| Formula | Symmetry | Functional | Result | observed |
|---|---|---|---|---|
| Ag2BiCl5 | C2/c | r2SCAN+rVV10 shifted to the HSE06 gap | zero-frequency electronic refractive index 2.10; electronic part of the relative permittivity (εel) 4.39; RI at 589 nm 2.19; birefringence in the long-wavelength limit 0.070; birefringence Δn at 589 nm 0.079; V-number 15 | - |
| KInTi2O6 | C2/c | r2SCAN shifted to the HSE06 gap | zero-frequency electronic refractive index 1.89; electronic part of the relative permittivity (εel) 3.59; RI at 589 nm 1.93; birefringence in the long-wavelength limit 0.065; birefringence Δn at 589 nm 0.071; V-number 33 | - |
| Sr2PtO3 | Immm | r2SCAN shifted to the HSE06 gap | zero-frequency electronic refractive index 2.15; electronic part of the relative permittivity (εel) 4.63; RI at 589 nm 2.24; birefringence in the long-wavelength limit 0.036; birefringence Δn at 589 nm 0.019; threshold energy for direct absorption of 1 per micrometer 3.22 eV | - |
| BiGa2Al(BO3)4 | C2 | r2SCAN shifted to the HSE06 gap | zero-frequency electronic refractive index 1.88; electronic part of the relative permittivity (εel) 3.52; RI at 589 nm 1.90; birefringence in the long-wavelength limit 0.081; birefringence Δn at 589 nm 0.086; V-number 44 | - |
| Y2Mo2O7 | I41/a | r2SCAN+U shifted to the HSE06 gap | zero-frequency electronic refractive index 2.37; electronic part of the relative permittivity (εel) 5.62; RI at 589 nm 2.26; birefringence in the long-wavelength limit 0.008; birefringence Δn at 589 nm 0.032; threshold energy for direct absorption of 1 per micrometer 1.45 eV | - |
| C15H16ClNO2S | P-1 | r2SCAN+rVV10 shifted to the HSE06 gap | zero-frequency electronic refractive index 1.79; electronic part of the relative permittivity (εel) 3.20; RI at 589 nm 1.83; birefringence in the long-wavelength limit 0.293; birefringence Δn at 589 nm 0.331; V-number 24 | - |
| Tl2UF7 | C2/c | r2SCAN+U shifted to the HSE06 gap | zero-frequency electronic refractive index 1.74; electronic part of the relative permittivity (εel) 3.02; RI at 589 nm 1.77; birefringence in the long-wavelength limit 0.040; birefringence Δn at 589 nm 0.045; V-number 31 | - |
| hafnium oxide sulfate (HfO(SO4)) | C2/c | r2SCAN shifted to the HSE06 gap | zero-frequency electronic refractive index 1.73; electronic part of the relative permittivity (εel) 3.00; RI at 589 nm 1.75; birefringence in the long-wavelength limit 0.094; birefringence Δn at 589 nm 0.102; V-number 53 | - |
| Ca3Y2UAs6 | C2/m | r2SCAN+rVV10 shifted to the HSE06 gap | zero-frequency electronic refractive index 3.45; electronic part of the relative permittivity (εel) 11.9; RI at 589 nm 4.86; birefringence in the long-wavelength limit 0.221; birefringence Δn at 589 nm 0.585; threshold energy for direct absorption of 1 per micrometer 1.36 eV | - |
| Ba3Hf2VO9 | C2/m | r2SCAN+U shifted to the HSE06 gap | zero-frequency electronic refractive index 2.09; electronic part of the relative permittivity (εel) 4.37; RI at 589 nm 2.14; birefringence in the long-wavelength limit 0.067; birefringence Δn at 589 nm 0.082; V-number 29 | - |
| BaYON | Pca2_1 | r2SCAN shifted to the HSE06 gap | zero-frequency electronic refractive index 2.14; electronic part of the relative permittivity (εel) 4.59; RI at 589 nm 2.25; birefringence in the long-wavelength limit 0.032; birefringence Δn at 589 nm 0.046; V-number 13 | - |
| Tl2MnGeSe4 | I-42m | r2SCAN+rVV10 shifted to the HSE06 gap | zero-frequency electronic refractive index 2.98; electronic part of the relative permittivity (εel) 8.86; RI at 589 nm 3.51; birefringence in the long-wavelength limit 0.174; birefringence Δn at 589 nm 0.238; threshold energy for direct absorption of 1 per micrometer 1.69 eV | - |
| NaAg2RhF6 | R-3 | r2SCAN shifted to the HSE06 gap | zero-frequency electronic refractive index 1.68; electronic part of the relative permittivity (εel) 2.81; RI at 589 nm 1.70; birefringence in the long-wavelength limit 0.015; birefringence Δn at 589 nm 0.018; V-number 41 | - |
| r-boron nitride | R3m | r2SCAN+rVV10 shifted to the HSE06 gap | zero-frequency electronic refractive index 1.94; electronic part of the relative permittivity (εel) 3.76; RI at 589 nm 1.98; birefringence in the long-wavelength limit 0.370; birefringence Δn at 589 nm 0.400; V-number 35 | BN (F-43m): electronic permittivity 4.5; BN (hexagonal layered (hBN), P63/mmc): size of the birefringence 0.9 (single crystal, at 250 nm, optically negative, imaging spectroscopic ellipsometry); BN (phase not stated): refractive index 2.117 (at 589 nm, 4-coordinate polymorph) |
| C14H28CoN2O12 | P-1 | r2SCAN+U+rVV10 shifted to the HSE06 gap | zero-frequency electronic refractive index 1.66; electronic part of the relative permittivity (εel) 2.75; RI at 589 nm 1.69; birefringence in the long-wavelength limit 0.279; birefringence Δn at 589 nm 0.317; V-number 28 | - |
| indium antimonate (InSbO4) | P2_1/c | r2SCAN shifted to the HSE06 gap | zero-frequency electronic refractive index 1.95; electronic part of the relative permittivity (εel) 3.81; RI at 589 nm 2.00; birefringence in the long-wavelength limit 0.074; birefringence Δn at 589 nm 0.066; threshold energy for direct absorption of 1 per micrometer 3.35 eV | - |
| FrClF3 | I4/mmm | r2SCAN shifted to the HSE06 gap | zero-frequency electronic refractive index 1.70; electronic part of the relative permittivity (εel) 2.89; RI at 589 nm 1.74; birefringence in the long-wavelength limit 0.052; birefringence Δn at 589 nm 0.068; V-number 26 | - |
| Lu6Si4O17 | P2/c | r2SCAN shifted to the HSE06 gap | zero-frequency electronic refractive index 1.78; electronic part of the relative permittivity (εel) 3.15; RI at 589 nm 1.79; birefringence in the long-wavelength limit 0.019; birefringence Δn at 589 nm 0.020; V-number 63 | - |
| Cs4Au6S5 | P31m | r2SCAN+rVV10 shifted to the HSE06 gap | zero-frequency electronic refractive index 2.19; electronic part of the relative permittivity (εel) 4.81; RI at 589 nm 2.30; birefringence in the long-wavelength limit 0.154; birefringence Δn at 589 nm 0.187; V-number 14 | - |
| CuRuF6 | P-1 | r2SCAN shifted to the HSE06 gap | zero-frequency electronic refractive index 2.02; electronic part of the relative permittivity (εel) 4.07; RI at 589 nm 2.31; birefringence in the long-wavelength limit 0.252; birefringence Δn at 589 nm 0.490; threshold energy for direct absorption of 1 per micrometer 2.55 eV | - |
| K3Sm2ErO6 | C2/m | r2SCAN shifted to the HSE06 gap | zero-frequency electronic refractive index 1.82; electronic part of the relative permittivity (εel) 3.30; RI at 589 nm 1.85; birefringence in the long-wavelength limit 0.080; birefringence Δn at 589 nm 0.087; V-number 40 | - |
| K2VBr4F2 | I4/mmm | r2SCAN+U+rVV10 shifted to the HSE06 gap | zero-frequency electronic refractive index 1.84; electronic part of the relative permittivity (εel) 3.40; RI at 589 nm 1.92; birefringence in the long-wavelength limit 0.152; birefringence Δn at 589 nm 0.194; threshold energy for direct absorption of 1 per micrometer 3.03 eV | - |
| SrFeCmHfO6 | F-43m | r2SCAN+U shifted to the HSE06 gap | zero-frequency electronic refractive index 2.12; electronic part of the relative permittivity (εel) 4.49; RI at 589 nm 2.17; V-number 28; threshold energy for direct absorption of 1 per micrometer 3.81 eV; calculated onset energy in excess of the band gap Eg 0.08 eV | - |
| Nd4Al2O9 | P21/c | r2SCAN shifted to the HSE06 gap | zero-frequency electronic refractive index 1.84; electronic part of the relative permittivity (εel) 3.40; RI at 589 nm 1.87; birefringence in the long-wavelength limit 0.021; birefringence Δn at 589 nm 0.022; V-number 45 | - |
| KTl2In3Cl6 | C2/m | r2SCAN+rVV10 shifted to the HSE06 gap | zero-frequency electronic refractive index 2.10; electronic part of the relative permittivity (εel) 4.40; RI at 589 nm 2.23; birefringence in the long-wavelength limit 0.008; birefringence Δn at 589 nm 0.014; V-number 9.7 | - |
| GdGaGe2O7 | P2_1/c | r2SCAN shifted to the HSE06 gap | zero-frequency electronic refractive index 1.84; electronic part of the relative permittivity (εel) 3.40; RI at 589 nm 1.87; birefringence in the long-wavelength limit 0.056; birefringence Δn at 589 nm 0.058; V-number 48 | - |
| Rb4CuGe2O7 | P-1 | r2SCAN shifted to the HSE06 gap | zero-frequency electronic refractive index 1.60; electronic part of the relative permittivity (εel) 2.56; RI at 589 nm 1.62; birefringence in the long-wavelength limit 0.074; birefringence Δn at 589 nm 0.084; V-number 45 | - |
| CsTlPbF4 | I4mm | r2SCAN shifted to the HSE06 gap | zero-frequency electronic refractive index 1.73; electronic part of the relative permittivity (εel) 2.99; RI at 589 nm 1.77; birefringence in the long-wavelength limit 0.022; birefringence Δn at 589 nm 0.020; V-number 25 | - |
| CsK2CuS2 | Pnnm | r2SCAN+rVV10 shifted to the HSE06 gap | zero-frequency electronic refractive index 1.91; electronic part of the relative permittivity (εel) 3.64; RI at 589 nm 1.98; birefringence in the long-wavelength limit 0.133; birefringence Δn at 589 nm 0.164; V-number 16 | - |
| KCaIrH6 | F-43m | r2SCAN shifted to the HSE06 gap with spin–orbit coupling | zero-frequency electronic refractive index 1.90; electronic part of the relative permittivity (εel) 3.62; RI at 589 nm 1.94; V-number 30; threshold energy for direct absorption of 1 per micrometer 4.83 eV; calculated onset energy in excess of the band gap Eg 0.57 eV | - |
| K4Mn3F10 | I4/mmm | r2SCAN+U shifted to the HSE06 gap | zero-frequency electronic refractive index 1.45; electronic part of the relative permittivity (εel) 2.12; RI at 589 nm 1.46; birefringence in the long-wavelength limit 0.001; birefringence Δn at 589 nm 0.002; V-number 76 | - |
| BiSiTe3 | R-3 | r2SCAN+rVV10 shifted to the HSE06 gap | zero-frequency electronic refractive index 3.72; electronic part of the relative permittivity (εel) 13.9; RI at 589 nm 5.30; birefringence in the long-wavelength limit 0.281; birefringence Δn at 589 nm 0.899; threshold energy for direct absorption of 1 per micrometer 1.57 eV | - |